At the vdW-DF-cx level, Ni4B3 [Pnma] shows a lattice parameter a of 11.866 angstrom, a b lattice parameter of 2.989 angstrom and a c-axis lattice parameter of 6.525 angstrom. In experiments on Ni4B3 (Pnma), a = 11.954, b = 2.982, c = 6.568 Å (diffraction, on the paper's own axes). At the PBE0 level, cubic sodium chlorate (NaClO$_{3}$) [P2$_{1}$3] shows a computed bandgap of 8.44 eV. At the BLYP level, orthorhombic K$_{4}$Nb$_{2}$S$_{11}$ [Pca2$_{1}$] shows a V/N of 30.1 Å³/atom. Measurements on it find a volume of 25.87 Å³/atom (293 K, diffraction). According to TASK, tetragonal BaCuTeF [P4/nmm] (geometry optimized with r2SCAN) has a computed bandgap of 1.71 eV. When BaCuTeF (P4/nmm) is measured, the band gap is 2.3 eV. At the LDA level, monoclinic BaSnS$_{2}$ [P2$_{1}$/c] shows an E$_{form}$ of -1.37 eV atom⁻¹. At the HSE06 level, tetragonal cobalt(II) tantalate (CoTa$_{2}$O$_{6}$) [P4$_{2}$/mnm] (structure from r2SCAN with the rVV10 vdW correction) (remark: on the structure from r²SCAN+rVV10, of the electrons alone, at long wavelengths) shows a refraction index of 2.20 and a birefringence of 0.0798. According to optB88-vdW, CdI2-type zirconium(IV) selenide (remark: without LO-TO splitting) has a highest optical phonon frequency at Γ of 240 cm⁻¹. According to HSE06, tetragonal neodymium tetraboride (NdB$_{4}$) [P4/mbm] has a V/N of 10.7 Å³/atom. Experimentally, it has a volume of 10.56 Å³/atom (diffraction).